{"formula": "ThOTe (thorium oxide telluride)", "sg": "P4/nmm", "experiment": "optical gap = 1.45 eV (at an unstated temperature, by optical absorption, on a single crystal)", "xc": "PBE0", "calculated lowest direct bandgap [eV]": 1.325}
{"formula": "Rb2PdC2", "sg": "P-3m1", "experiment": "smallest direct gap = 2.77 eV (powder, diffuse reflectance)", "xc": "PBEsol+SOC", "calculated lowest direct bandgap [eV]": 1.433}
{"formula": "erniggliite (Tl2As2SnS6)", "experiment": "band gap = 1.68 eV (powder, diffuse reflectance)", "xc": "DFT (LDA)", "calculated lowest direct bandgap [eV]": 1.073}
{"formula": "Sb2Te2S", "sg": "R3m", "xc": "DFT (LDA)", "calculated lowest direct bandgap [eV]": 0.444}
{"formula": "tetragonal lead titanium oxide", "sg": "P4mm", "case": "+2.4% (100) biaxial strain", "xc": "MS2", "calculated lowest direct bandgap [eV]": 2.669}
{"formula": "ordered Ga0.25Al0.75N", "sg": "P-43m", "case": "(001) biaxial strain, ε∥ = +2%, ε⊥ = 0", "experiment": "Ga0.25Al0.75N (alloy, P63mc): band gap = 5.2 eV (film, doped, 295 K, photoluminescence)", "xc": "DFT (r2SCAN)", "calculated lowest direct bandgap [eV]": 3.714}
{"formula": "ordered Sn0.5Si0.5O2", "sg": "C2", "case": "-3% (001) biaxial strain", "xc": "HSE06@PBE", "calculated lowest direct bandgap [eV]": 4.672}
{"formula": "Sc2Ge2Te5", "sg": "P-3m1", "case": "uniaxial [1-100] strain of -3%", "xc": "B3LYP", "calculated lowest direct bandgap [eV]": 1.461}
{"formula": "TiSiO4 (titanium orthosilicate)", "sg": "Cmmm", "case": "uniaxial [100] strain of -1.5%", "xc": "r2SCAN0", "calculated lowest direct bandgap [eV]": 3.758}
{"formula": "Bi5SbSeTe8", "case": "sheet, +2% biaxial strain in its plane", "xc": "revPBE+D3(BJ)", "calculated lowest direct bandgap [eV]": 0.877}
{"formula": "GaSbSTe2", "case": "two-dimensional (2D) nanosheet", "xc": "DFT-PBE", "calculated lowest direct bandgap [eV]": 0.746}
{"formula": "ordered In0.75Al0.25Sb", "sg": "R3m", "xc": "TPSS", "calculated lowest direct bandgap [eV]": 0.205}
{"formula": "MgO (magnesium monoxide)", "sg": "P42/mnm", "experiment": "MgO (Fm-3m): band gap = 7.8 eV", "xc": "PBE0@PBE", "calculated lowest direct bandgap [eV]": 5.816}
{"formula": "ordered Na0.5Li0.5PbCl3", "sg": "P4/mmm", "case": "at 3 gigapascals", "xc": "rev-vdW-DF2", "calculated lowest direct bandgap [eV]": 1.598}
{"formula": "Pb3ZrTi2O9", "sg": "Pmm2", "xc": "PBE0", "calculated lowest direct bandgap [eV]": 4.496}
{"formula": "ScBa2NbO6", "sg": "P4/mmm", "case": "+1.6% (001) biaxial strain", "xc": "DFT (LDA)", "calculated lowest direct bandgap [eV]": 0.504}
{"formula": "CaZrO3 (calcium zirconium trioxide)", "sg": "P3m1", "case": "-1% (0001) biaxial strain", "xc": "GW (G0W0@PBE)", "calculated lowest direct bandgap [eV]": 5.375}
{"formula": "Sc5InN6", "sg": "P2/m", "xc": "HSEsol", "calculated lowest direct bandgap [eV]": 1.472}
{"formula": "SnSi2", "sg": "P-3m1", "case": "on the lattice of GeSi2", "xc": "LAK", "remark": "doubtful: the gap is so narrow that the bands may be crossed or inverted", "calculated lowest direct bandgap [eV]": 0.675}
{"formula": "ordered Zr0.25Ti0.75O2", "sg": "P2/m", "case": "-3% (010) biaxial strain", "xc": "PBEsol+U", "calculated lowest direct bandgap [eV]": 2.459}
{"formula": "BiInSeTe2", "case": "two-dimensional (2D) nanosheet", "xc": "DFT (r2SCAN)", "calculated lowest direct bandgap [eV]": 0.662}
{"formula": "Hf3SnO8", "sg": "P-43m", "xc": "hybrid DFT (HSE06)", "calculated lowest direct bandgap [eV]": 5.490}
{"formula": "GeSe", "case": "sheet, -1% uniaxial strain in its plane, at right angles to a shortest lattice vector", "xc": "DFT-PBEsol", "calculated lowest direct bandgap [eV]": 0.827}
{"formula": "beta-gallium monoselenide", "sg": "P63/mmc", "experiment": "smallest direct gap = 1.97 eV (powder, diffuse reflectance)", "xc": "TASK", "calculated lowest direct bandgap [eV]": 2.103}